DFT results

As measured, SiO2 (P3121) has a volume of 12.58 Å³/atom (diffraction). When alpha-quartz SiO$_2$ is calculated with non-SCC DFTB (tight binding), the volume is 12.3 Å³/atom.
We ran PBEsol on the (11-20) facet of Ge3SSeTe (space group P3m1, trigonal) (5.9-Å-thick slab) and found that its surface energy is 0.43 J/m2.
We ran r²SCAN on In$_3$P$_2$Sb (space group C222) and found that its theoretical widest gap near the Fermi level is 0.324 eV and its theoretical gap between filled and empty levels is 0.324 eV.
In the lab, bulk AlN (adamantine, P63mc) shows a band gap of 6.2 eV (300 K). We ran PBE+D3 on the (10-10) surface of wurtzite AlN (space group P63mc) (5.4 Å film) and found that its theoretical band gap is 2.70 eV.
When a substitutional S impurity at the P site (S$_{\mathrm{P}}$) (next to 4 Ga) in InGa$_2$P$_2$As (space group P3m1) (substitution level 1/8) is calculated with SevenNet-l3i5 (machine-learned potential), the substitution energy is -0.33 eV.
We ran LDA on InGaBN3 (space group P63/m) (remark: doubtful: it includes the strain energy of another functional's geometry) and found that its formation energy is -0.37 eV/atom.
When HfTiSi$_4$ (110) (space group F222) (4.3-Å-thick slab) is calculated with rev-vdW-DF2, the work function is 3.90 eV.
When a neutral N vacancy (V$_{\mathrm{N}}$) in ZnGeNAs (space group P3m1) (pure-element reservoirs, 36-atom supercell) is calculated with PBE, the formation energy is 0.08 eV.
When the (100) surface of CuBiOTe (space group P4/nmm) (4.0 Å film) is calculated with r²SCAN, the electron affinity is 3.66 eV.
We ran MACE-MPA-0 (machine-learned potential) on TiGe$_2$O$_6$ (space group C2) and found that its volume is 16.3 Å³/atom.
We ran rev-vdW-DF2 on a 2D slab of CdI2-type GeI$_2$ (layer count 4) and found that its electron affinity is 4.01 eV.
When CdZnS$_2$ (11$\bar{2}$0) (space group P3m1) (7.9-Å-thick slab) is calculated with PBEsol, the ionization energy is 6.13 eV.
When LiCl (Fm-3m) is measured, the bulk modulus is 31.68 GPa (NaCl structure, 298 K, from single-crystal elastic constants). We ran PET-MAD-S 1.6 (machine-learned potential) on rock-salt LiCl and found that its bulk modulus is 35 GPa.
When MnS$_2$ (001) (space group Pa$\bar{3}$) (5.5-Å-thick slab) is calculated with LDA, the net magnetic moment is 1.00 μB/atom.
When NaGeN (11$\bar{2}$0) (space group P6$_3$mc) (7.8-Å-thick slab) is calculated with PBE+D3, the ionization energy is 2.80 eV.
When a 2D slab of Ga$_8$SeS$_7$ is calculated with PBEsol (remark: doubtful: the cell and its end members may not have kept one structure), the energy of mixing from GaS and GaSe as such sheets is 1.921 meV/atom.